First-principles data

Within DFT-HSE06, Zn substituting for Mn (site 1 of 2) in RuMn3S6 in R-3 (1 in 9) (remark: not the ground state) is found to have a density of states within about 0.4 eV of the Fermi level of 0.270 states/eV per atom, a spin polarisation near the Fermi level of 98.95 %, a net spin moment of the cell of 28 μB and a largest spin moment on one atom of 4.139 μB.
AlB2-type CrB<sub>2</sub> was studied in DFT (LDA), where its density of states within about 0.4 eV of the Fermi level equals 0.836 states/eV per atom, its spin polarisation near the Fermi level equals 17.01 % and its largest spin moment on one atom equals 0.224 μB. In the lab, it shows an ordered moment of 0.5 μB (hexagonal C32 (AlB2-type), single crystal, for Cr, neutron scattering).
Within r²SCAN+SOC, the point defect Zr<sub>Hf</sub> (next to 12 Al, 1 Hf and 3 Ti) in Hf<sub>3</sub>TiAl<sub>8</sub> in R3m (site fraction 1/12) is found to have a density of states within about 0.4 eV of the Fermi level of 0.355 states/eV per atom.
Within DFT (LDA), V2TiMoO8 in Immm is found to have a density of states within about 0.4 eV of the Fermi level of 0.635 states/eV per atom, a spin polarisation near the Fermi level of 43.64 % and a largest spin moment on one atom of 1.158 μB.
Within DFT-PBEsol, Sr2Ir3CuGe4 in C222 is found to have a density of states within about 0.4 eV of the Fermi level of 0.573 states/eV per atom.
Within DFT-HSE06, the point defect In<sub>Pd</sub> (site 2 of 2) in D024 TiPd<sub>3</sub> in P6<sub>3</sub>/mmc (site fraction 1/36) is found to have a density of states within about 0.4 eV of the Fermi level of 0.363 states/eV per atom.
The point defect Bi<sub>Sn</sub> in Ba<sub>4</sub>LaSn<sub>3</sub>O<sub>12</sub> in Im-3m (site fraction 1/6) was studied in DFT-PBEsol, where its density of states within about 0.4 eV of the Fermi level equals 0.542 states/eV per atom.
Within DFT-PBEsol, the point defect v<sub>Cu</sub><sup>0</sup> in PdNiCu in I4mm (simulation box of 27 atoms) is found to have a density of states within about 0.4 eV of the Fermi level of 1.353 states/eV per atom, a spin polarisation near the Fermi level of -42.93 % and a largest spin moment on one atom of 0.631 μB.
The point defect Bi<sub>Sn</sub> in SnGe<sub>7</sub> in C2/m (site fraction 1/4) was studied in SCAN, where its density of states within about 0.4 eV of the Fermi level equals 0.147 states/eV per atom.
The point defect v<sub>Ag</sub><sup>0</sup> (site 2 of 4) in Ag<sub>5</sub>In<sub>2</sub>Sn in Pmmm (simulation box of 32 atoms) was studied in r²SCAN+SOC (remark: doubtful: the k-mesh, or the interpolation on it, may be too coarse), where its density of states within about 0.4 eV of the Fermi level equals 0.321 states/eV per atom.
Within TM, a neutral Se vacancy in TaSnS2Se2 in P-3m1 (24-atom cell) is found to have a density of states within about 0.4 eV of the Fermi level of 0.257 states/eV per atom.
Within DFT-HSE06, Sb substituting for Sc in ScZrN2 in P4/mmm (1 in 8) is found to have a density of states within about 0.4 eV of the Fermi level of 0.182 states/eV per atom.
The point defect Ta<sub>Al</sub> in MnAl in Pm-3m (site fraction 1/16) was studied in optB88-vdW, where its density of states within about 0.4 eV of the Fermi level equals 1.102 states/eV per atom, its spin polarisation near the Fermi level equals -60.77 % and its largest spin moment on one atom equals 2.081 μB.
TaTiMo<sub>2</sub>Al<sub>12</sub> in I4/mmm was studied in DFT-r2SCAN, where its density of states within about 0.4 eV of the Fermi level equals 0.341 states/eV per atom.
The point defect v<sub>Hf</sub><sup>0</sup> in HfSb<sub>2</sub> in P4/nmm (simulation box of 24 atoms) was studied in DFT-HSE06, where its density of states within about 0.4 eV of the Fermi level equals 0.375 states/eV per atom.
The point defect v<sub>Ir</sub><sup>0</sup> in IrRh<sub>3</sub> in Pmmm (simulation box of 32 atoms) was studied in DFT-PBEsol, where its density of states within about 0.4 eV of the Fermi level equals 1.230 states/eV per atom.
The point defect W<sub>Zr</sub> in HfZr<sub>2</sub>TiSi<sub>8</sub> in Amm2 (site fraction 1/8) was studied in DFT-r2SCAN, where its density of states within about 0.4 eV of the Fermi level equals 0.302 states/eV per atom.
Within rSCAN, Hf<sub>3</sub>Pb in Pm-3m is found to have a density of states within about 0.4 eV of the Fermi level of 0.944 states/eV per atom.
Ba<sub>2</sub>TiRuO<sub>6</sub> in P4/mmm was studied in DFT-PBEsol, where its density of states within about 0.4 eV of the Fermi level equals 0.358 states/eV per atom.
Within DFT-HSE06, the point defect As<sub>Si</sub> (10-fold site) in Co<sub>2</sub>AuSi<sub>4</sub> in R-3m (site fraction 1/16) is found to have a density of states within about 0.4 eV of the Fermi level of 0.283 states/eV per atom.
Hf3ZrTiN5 in R3m was studied in vdW-DF3-opt1, where its density of states within about 0.4 eV of the Fermi level equals 0.331 states/eV per atom.
Pb substituting for In in SrAu2In in R-3m (1 in 8) was studied in WC, where its density of states within about 0.4 eV of the Fermi level equals 0.456 states/eV per atom.
Ca<sub>5</sub>AuZn<sub>4</sub> in P4/mmm was studied in DFT-r2SCAN, where its density of states within about 0.4 eV of the Fermi level equals 0.623 states/eV per atom.
Hf<sub>5</sub>Ta<sub>2</sub>C<sub>7</sub> in C2/m was studied in GAM, where its density of states within about 0.4 eV of the Fermi level equals 0.229 states/eV per atom.